First-principles data

[PBEsol] Hf3Zr4C2N5 (space group I4mm, no. 107), ε_biax = +1.6% in the (001) plane, all other strains zero: mean distance to the nearest neighbour = 2.264 Å, shortest distance from C to its first shell of neighbours = 2.216 Å, longest distance from C to its first shell of neighbours = 2.349 Å
[MACE-MPA-0 (machine-learned potential)] TaCu5 (space group R-3c, no. 167): shear modulus (Hill average) = 41.53 GPa, Young's modulus (Hill average) = 114.5 GPa, elastic constant C11 = 246.0 GPa, elastic constant C12 = 154.7 GPa, elastic constant C13 = 99.58 GPa, elastic constant C33 = 222.6 GPa
[PBEsol] Hg2Re2O7 (space group Fd-3m, no. 227): density of states within about 0.4 eV of the Fermi level = 0.581 states/eV per atom, spin polarisation near the Fermi level = -0.47 %, largest spin moment on one atom = 0.387 μB
[PBEsol] HfSiC2 (space group R3m, no. 160) (remark: doubtful): hole mass (harmonic mean over directions) = 1.155 m_e
[PBE+D3(BJ)] VSn3S8 (space group P2/m, no. 10), ε_[100] = +1.5%, uniaxial: magnetic moment = 0.06 μB/atom
[HSE06@PBE] SiO2 (space group P6422), -1.6% biaxial strain in the (0001) plane: calculated smallest direct gap = 7.572 eV [lab value: unstrained SiO2 (P42/mnm): optical gap 8.75 eV (single crystal, 290 K, optical absorption threshold)]
[PBE+D3(BJ)] HfPtS2Se2 (space group Pm), -3% uniaxial strain along [010]: longest distance from Hf to its first shell of neighbours = 2.703 Å
[PBEsol+SOC] D022 vanadium trialuminide: volume = 14.4 Å³/atom
[MACE-MPA-0 (machine-learned potential)] NiAg9 (space group P-6m2): lowest optical phonon at the zone centre (negative if imaginary) = 20.68 cm⁻¹
[PBEsol] InGaO3 (space group R32), -1% biaxial strain in the (0001) plane: volume = 11.1 Å³/atom [lab value: unstrained InGaO3 (P63/mmc): volume 11.42 Å³/atom (diffraction)]
[PBEsol] HfZr2NbO8 (space group P-4m2, no. 115), under biaxial strain of -1% in the (110) plane (remark: doubtful): density of states within about 0.4 eV of the Fermi level = 0.251 states/eV per atom
[PET-MAD-S 1.6 (machine-learned potential)] ordered Sr0.75Ca0.25F2 (space group Pm-3m, no. 221): volume = 15.5 Å³/atom
[r²SCAN] LiFeNb2O6 (space group Pmm2, no. 25), at a pressure of 8 GPa: lattice constant a = 3.535 Å, lattice constant b = 7.758 Å, lattice constant c = 3.970 Å, density = 5.256 g/cm³, mean distance to the nearest neighbour = 1.954 Å
[MACE-MPA-0 (machine-learned potential)] BaSnO2Se (space group P4/mmm): lowest optical phonon at the zone centre (negative if imaginary) = -110.6 cm⁻¹
[revTPSS] In2SeS, sheet: calculated smallest direct gap = 2.039 eV
[PBE] Pd2GeBi (space group Cm, no. 8), +1% strain along [100], no Poisson relaxation: density of states within about 0.2 eV of the Fermi level = 0.360 states/eV per atom, energy relative to the unstrained cell = 0.460 meV/atom, uniaxial stress, positive in tension = 1.172 GPa
[LDA] PtPdSi (space group P-62m, no. 189), under biaxial strain of -1.5% in the (0001) plane: volume = 13.9 Å³/atom
[PBEsol] Pb3ZrTi2O9 (space group P4mm, no. 99), under biaxial strain of +1% in the (001) plane: volume = 13.2 Å³/atom
[PBE+U] CuCrO3 (space group Cc, no. 9): magnetic moment = 0.60 μB/atom
[PW91] PdAuSn8 (space group C222, no. 21): density of states within about 0.2 eV of the Fermi level = 0.428 states/eV per atom
[LDA] Al3AsSb2 (space group Imm2, no. 44), under biaxial strain of +1.6% in the (001) plane: longest distance from Sb to its first shell of neighbours = 2.669 Å, strain normal to the (001) plane = -1.682 %
[MACE-MPA-0 (machine-learned potential)] Ca3Cu2O4Cl2 (space group I4/mmm, no. 139), under biaxial strain of +0.5% in the (001) plane: volume = 15.0 Å³/atom
[LDA] ordered In0.75Ga0.25P (space group R3m, no. 160), ε_[0001] = +1.5%, uniaxial: electron effective mass = 0.05 m_e
[PBEsol] GdNiBi (space group F-43m, no. 216): shear modulus (Hill average) = 52.07 GPa, Young's modulus (Hill average) = 130.5 GPa, elastic constant C11 = 183.3 GPa, elastic constant C12 = 40.58 GPa, elastic constant C44 = 42.07 GPa, largest spin moment on one atom = 6.806 μB